PtCoNi2Si2 in P4mm by r²SCAN => crystal density 9.971 g/cm^3, average nearest-neighbor distance ⟨dNN⟩ 2.273 Å, a 3.458 Å, lattice parameter c 5.956 Å, ⟨d⟩ from the Co site to its 13 NNs 2.702 Å
Ba2 In2 O5 in Ima2, no. 46 by r²SCAN => mean atomic volume 17.0 Å^3/atom; vs measured: volume = 16.97 Å³/atom (diffraction)
β′-TiNi2Al by GGA-PBEsol (remark: without LO-TO splitting) => ω_max(Γ) 328 cm-1
B2 In1 Lu1 O6 in R-3, no. 148, lattice fixed to that of LuGaB2O6 by GGA-PBEsol => computed minimum vertical band gap 4.942 eV
C2 N2 Nb1 Ti3 in P4mm, no. 99, lattice fixed to that of Ti3VC2N2 by r²SCAN (remark: doubtful) => room-temperature resistivity 19.3 micro-ohm cm
LaAg2HgSi in I4mm by GGA-PBEsol => formation energy per atom -0.37 eV atom⁻¹
As3 Ga5 N2 in R3m, no. 160 by MACE-MPA-0 (machine-learned potential) => mean atomic volume 18.6 Å^3/atom
Ge2 Pb5 Si4 Sn1 in Cm, no. 8 by SCAN (remark: doubtful: it includes the strain energy of another functional's geometry) => energy of mixing ΔE_mix (reference states: Sn3Si2Ge and Pb3Si2Ge, both in space group Imm2) 15.06 meV per atom
Ta4Nb4CoRu in Cmmm by PET-OMat-S (machine-learned potential) => bulk elastic modulus 198 GPa
ordered Ba0.5Ca0.5NiRuGe2 in C222, no. 21 by vdW-DF3-opt1 => near-Fermi-level density of states (DOS, window half-width ≈ 0.4 eV) 0.453 states/eV per atom, energy of mixing ΔE_mix (reference states: CaNiRuGe2 and BaNiRuGe2, both in space group I-4m2) 39.58 meV per atom
GaAl5N5Sb in R3 by r²SCAN => elastic Debye temperature θD 613.1 K
rhombohedral LiNbO3 in R3c, no. 161, biaxially strained by +1% in the (11-20) plane by DD-r²SCANH => computed energy band gap 5.81 eV; vs measured: unstrained LiNbO3 (R3c): optical gap = 3.8 eV (optical absorption)
Al2 Ge1 Mg1 N4 in Pm, no. 6 by LDA => mean atomic volume 10.9 Å^3/atom
Hf1 La1 Ni1 in P4/nmm, no. 129 by GGA-PBEsol => near-Fermi-level density of states (DOS, window half-width ≈ 0.2 eV) 0.861 states/eV per atom, modulus of rigidity (Hill average) 28.45 GPa, Hill Young's modulus EH 76.72 GPa, c11 130.7 GPa, c12 55.06 GPa, c13 63.39 GPa
GeSi10C in P3m1, -2% biaxial strain in the (0001) plane by SOGGA => lowest Γ-point phonon frequency excluding acoustic modes (imaginary reported as negative) 60.13 cm-1
Al1 Ba2 O6 Ta1 in Fm-3m, no. 225, lattice fixed to that of Sr2AlTaO6 by GGA-PBEsol => computed minimum vertical band gap 3.733 eV
C1 N4 Zr2 in P-3m1, no. 164 by GW (G₀W₀@r²SCAN) => computed energy band gap 2.93 eV
Au1 Ca2 P1 in Fm-3m, no. 225 by PET-OMat-S (machine-learned potential) => modulus of rigidity (Hill average) 26.14 GPa, Hill Young's modulus EH 67.21 GPa, c11 118.3 GPa, c12 19.30 GPa, c44 16.54 GPa, Poisson's ratio (Voigt–Reuss–Hill average) 0.286
SnGeS4 in I-4, +1.5% biaxial strain in the (100) plane by HSE => computed minimum vertical band gap 3.327 eV
B1 Mn2 in I4/mcm, no. 140 by GGA-PBEsol (remark: without LO-TO splitting) => ω_max(Γ) 636 cm-1
B1 Ge1 Na1 O4 in I-4, no. 82 by MACE-MPA-0+D3(BJ) (machine-learned potential) (remark: without LO-TO splitting) => ω_max(Γ) 903 cm-1
Au1 Sn1 Sr1 Zn2 in I4mm, no. 107 by GGA-PBEsol => mean atomic volume 22.1 Å^3/atom
B6Ge in R-3m by PET-OMat-S (machine-learned potential) => mean atomic volume 9.5 Å^3/atom
Ba2 Bi1 O6 Os1 in R-3, no. 148, uniaxial [1-100] strain of +1.5% by HSE (remark: not the ground state) => net spin moment 0.30 μB per atom
RbInS2 in I4/mcm by LDA => computed minimum vertical band gap 1.988 eV
Al2 Ca1 Ni3 in P6/mmm, no. 191, under 4 GPa pressure by r²SCAN => mean atomic volume 14.4 Å^3/atom
KGaSnS4 in I-4, -0.75% biaxial strain in the (001) plane by CAM-B3LYP => computed energy band gap 6.27 eV; vs measured: unstrained KGaSnS4 (cubic, Pa-3): band gap = 2.1 eV
Cd1 Pb6 Se7 in I4/mmm, no. 139, biaxially strained by +0.5% in the (110) plane by MACE-MPA-0 (machine-learned potential) => mean atomic volume 29.6 Å^3/atom
Al2 Ni1 Pt1 in I-4m2, no. 119 by SevenNet-0 (machine-learned potential) => formation energy per atom -0.78 eV atom⁻¹
Pb1 Se2 Zn1 in Pmn21, no. 31 by GGA-PBEsol => transverse sound velocity vt of the polycrystalline aggregate 1.156 km s⁻¹, elastic Debye temperature θD 129.4 K
Na3BiSe4 in Cmmm by HISS => mean atomic volume 25.5 Å^3/atom
ordered Cd0.75Zn0.25S0.125Se0.875 in P3m1, no. 156, (0001) in-plane biaxial strain of +4.5%, no out-of-plane cell relaxation by BEEF-vdW => strain energy per atom 29.95 meV per atom, average in-plane stress (tensile positive) 3.624 GPa